Calculated properties

At the LAK level, monoclinic W5Mo3 (P2) shows a DOS within ~0.2 eV of EF of 0.406 states/eV per atom.
According to DFT-PBE, CdHgZn2S4 (Cm) (-2% biaxial strain in the (100) plane) has a theoretical Eg (direct) of 0.841 eV.
According to DFT-PBEsol, hexagonal ThZn2 (P6/mmm) (using the ThNi2 cell parameters) (remark: doubtful) has a Fermi velocity averaged over the Fermi surface of 3.684 10⁵ m/s.
According to DFT-HSE06, brookite (titania) (under uniaxial strain of -1% in the [001] direction) has a theoretical band-gap energy of 3.78 eV. When unstrained TiO2 (brookite, Pbca) is measured, the band gap is 3.0 eV.
At the HSEsol level, orthorhombic Al2B4N3As3 (Amm2) shows a theoretical band-gap energy of 1.09 eV.
According to PET-OMat-S (machine-learned potential), rhombohedral Zn5STe4 (R3m) has a compression modulus of 45 GPa.
At the DFT-r2SCAN level, tetragonal HfWO5 (I4mm) shows a theoretical Eg (direct) of 1.836 eV.
According to HSE06@PBE, rhombohedral GaAlAsSb (R3m) (under uniaxial strain of +0.5% in the [0001] direction) has a theoretical Eg (direct) of 1.023 eV.
At the GFN1-xTB (tight binding) level, hexagonal-diamond germanium (initial structure: lonsdaleite) shows an elastic constant C44 of 26.75 GPa, an E − E(P63/mmc) of 1.62 meV atom⁻¹, a VRH Poisson's ratio of 0.307, a Vickers hardness (empirical model) of 4.677 GPa, a polycrystalline longitudinal sound velocity of 4.739 km s⁻¹ and an aggregate shear-wave velocity VS of 2.500 km s⁻¹. Experiment gives Ge (Fd-3m) a longitudinal speed of sound of 5.41 km/s and a transverse speed of sound of 3.26 km/s. Experiment gives Ge (diamond cubic, Fd-3m) a Poisson's ratio of 0.278 (125 to 375 K). Experiment gives Ge (diamond, Fd-3m) a Knoop hardness of 800 kgf/mm² (298 K).
According to DFT-PBEsol, a sheet of GeTe (+3% biaxial strain in its plane) has a me* of 0.10 m₀.
At the DFT-PBEsol level, 2H-silver gallium oxide shows a lowest Γ-point phonon frequency excluding acoustic modes (imaginary reported as negative) of 39.60 cm^-1, an orientationally averaged electronic relative permittivity εr,∞ of 6.235 and a directionally averaged long-wavelength refractive index of 2.497.
According to DFT (LDA), tetragonal InGaSeTe (P4_2/mcm) has a V/N of 25.9 Å³ per atom.
At the DFT-PBEsol level, cubic cesium tin tribromide (Pm-3m) (biaxial ε∥ = +1.6%, (001) plane) shows a V/N of 39.7 Å³ per atom.
According to PBE+D3(BJ), rhombohedral antimony triselenide has a volumetric mass density of 6.105 g cm⁻³, an average nearest-neighbor distance ⟨dNN⟩ of 2.833 angstrom, a unit-cell parameter a of 4.020 angstrom, a lattice constant c of 28.02 angstrom and an average Se-site bond length (first coordination sphere) of 2.886 angstrom. Measurements on Sb2Se3 (R-3m) find a = 4.02 Å (film, 15 nm, RHEED). Measurements on Sb2Se3 (orthorhombic, Pnma) find a density of 5.81 g/cm³.
According to MACE-MPA-0 (machine-learned potential), trigonal GeSiC2 (P3m1) (biaxial ε∥ = +3.6%, (11-20) plane) has a V/N of 12.2 Å³ per atom.
At the DFT (LDA) level, monoclinic RuPtNi2Ge4 (Pm) shows a minimum distance from Pt to its nearest neighbors of 2.434 angstrom and a longest Pt bond length in the first coordination shell of 2.911 angstrom.
At the DFT (LDA) level, orthorhombic Cs2Sn2Cl5Br (Cmmm) shows a hole effective mass mh* harmonically averaged over directions of 0.057 m₀.
According to PBE+D3(BJ), trigonal InGa3SeS3 (P3m1) (biaxial ε∥ = -0.8%, (0001) plane) has a V/N of 23.1 Å³ per atom.
At the DFT-PBEsol level, alpha-quartz silicon dioxide (+2.4% (0001) biaxial strain, out-of-plane dimension fixed) shows a lowest Γ-point phonon frequency excluding acoustic modes (imaginary reported as negative) of 101.5 cm^-1, an orientationally averaged electronic relative permittivity εr,∞ of 2.416, a directionally averaged long-wavelength refractive index of 1.554 and a birefringence (ne − no) of 0.003. In the lab, unstrained SiO2 (quartz, P3121) shows a size of the birefringence of 0.0088 (single crystal, at 1000 nm). In the lab, unstrained SiO2 (α-quartz, P3121) shows an electronic permittivity of 2.4 and a refractive index of 1.5442 (at 589.2 nm).
According to r2SCAN+D3(BJ), orthorhombic silver tellurite (Pma2) has a me* of 0.72 m₀.
According to PET-MAD-S 1.6 (machine-learned potential), In5Sn (R32) has a V/N of 26.3 Å³ per atom.
According to DFT-PBEsol, rhombohedral In2Al3As5 (R3m) (biaxial ε∥ = -1.5%, (0001) plane) has a unit-cell parameter a of 4.069 angstrom, a lattice constant c of 51.08 angstrom, a volumetric mass density of 4.662 g cm⁻³, an average nearest-neighbor distance ⟨dNN⟩ of 2.479 angstrom, a minimum distance from As to its nearest neighbors of 2.443 angstrom and a longest As bond length in the first coordination shell of 2.628 angstrom.
According to DFT-PBE, a sheet of MoSeTe (-0.75% uniaxial strain in its plane, at right angles to a shortest lattice vector) has an average nearest-neighbor distance ⟨dNN⟩ of 2.608 angstrom, a thickness between the outermost atoms of 3.490 angstrom, a minimum distance from Mo to its nearest neighbors of 2.553 angstrom, a longest Mo bond length in the first coordination shell of 2.724 angstrom and a lateral strain ε_lat (in-plane) of 0.171 %.
According to DFT-PBE, L1₁-ordered PtCu (+1% (0001) biaxial strain, out-of-plane dimension fixed) has a Fermi velocity averaged over the Fermi surface of 7.008 10⁵ m/s, a strain-induced change in total energy of 3.916 meV atom⁻¹ and a mean in-plane normal stress in the tension-positive convention of 4.424 GPa.